DFT results

DFT-r2SCAN gives CuZn2GaTe4 (space group I-42m) an atomic volume of 27.9 Å3/atom.
DFT-r2SCAN predicts that SrGa2TiN4 (space group #152) has an atomic volume of 13.2 Å3/atom.
DFT-r2SCAN gives YAg (space group Cmcm) an atomic volume of 24.6 Å3/atom. When YAg (Pm-3m) is measured, the volume is 23.70 Å³/atom (diffraction).
rev-vdW-DF2 predicts that α-TiNBr (space group Pmmn) has an atomic volume of 18.3 Å3/atom. Measurements on it find a volume of 18.26 Å³/atom (diffraction).
r2SCAN+rVV10 predicts that Bi2Ti2O7 (space group Fd-3m) has an atomic volume of 12.4 Å3/atom.
r2SCAN+rVV10 predicts that Si3B4O12 (space group #5) has an atomic volume of 11.1 Å3/atom.
DFT-r2SCAN gives LiAlB4 (space group P6/mmm) an atomic volume of 8.7 Å3/atom.
DFT-r2SCAN gives HgV2O6 (space group C2/m) an atomic volume of 13.3 Å3/atom. In experiments on HgV2O6 (Pbca), the volume is 11.81 Å³/atom (diffraction).